At the r²SCAN level, AgTi4 (space group I4/mmm) (remark: without LO-TO splitting) shows a top zone-centre optical mode of 250 1/cm.
At the r2SCAN+D3(BJ) level, TeS2 (space group R-3m) (uniaxial [11-20] strain of +2.4%) (remark: without LO-TO splitting) shows a top zone-centre optical mode of 290 1/cm.
According to r2SCAN+D3(BJ), TiZr2S2Se4 (space group C2/m) (remark: without LO-TO splitting) has a top zone-centre optical mode of 317 1/cm.
At the PBEsol level, rock salt InAs (remark: without LO-TO splitting) shows a top zone-centre optical mode of 122 1/cm. Experiment gives InAs (zinc blende, F-43m) a highest zone-centre phonon of 218.7 cm⁻¹ (300 K, micro-Raman backscattering).
According to SevenNet-0 (machine-learned potential), Li3NbSe2Te2 (space group Cmm2) (remark: without LO-TO splitting) has a top zone-centre optical mode of 361 1/cm.
According to HSE06, ScZrTi2P2 (space group I4mm) (remark: without LO-TO splitting) has a top zone-centre optical mode of 384 1/cm.
At the MACE-MPA-0 (machine-learned potential) level, Pb2InTaO6 (space group P4/mmm) (remark: without LO-TO splitting) shows a top zone-centre optical mode of 738 1/cm.
According to PBEsol, AgTl2TaO4 (space group Cm) (remark: without LO-TO splitting) has a top zone-centre optical mode of 809 1/cm.